D022 VNi3 (space group I4/mmm) | r2SCAN+D3 | net spin moment: 0.00 Bohr magnetons per atom
dolomite CaMgC2O6 | LDA | atomic volume: 10.2 A^3/atom; vs expt.: volume = 10.69 Å³/atom (diffraction)
monoclinic ZnAs2 | rev-vdW-DF2 | enthalpy of formation: -0.13 eV/atom; vs expt.: formation enthalpy = -73.61 kJ/mol (emf of a molten-salt cell)
perovskite ZnKF3 (space group Pm-3m) | r2SCAN+D3 | enthalpy of formation: -2.86 eV/atom
AlTi3C2 MAX phase | HSE06 | atomic volume: 12.5 A^3/atom
D022 Al3V (space group I4/mmm) | rVV10 | lattice parameter a: 3.763 angstrom | unit-cell edge length c: 8.310 angstrom; vs expt.: a = 3.78, c = 8.321 Å (diffraction)
GaZr2 (space group I4/mcm) | LDA | enthalpy of formation: -0.51 eV/atom; vs expt.: formation enthalpy = -160 kJ/mol, or -0.553 eV per atom (give or take 0.022, by direct synthesis calorimetry)
NaNO2 (space group Imm2) | rev-vdW-DF2, Reuss's bound, as under hydrostatic pressure | bulk modulus: 26 GPa; vs expt.: bulk modulus = 21.9 GPa (single crystal, X-ray diffraction in a diamond anvil cell)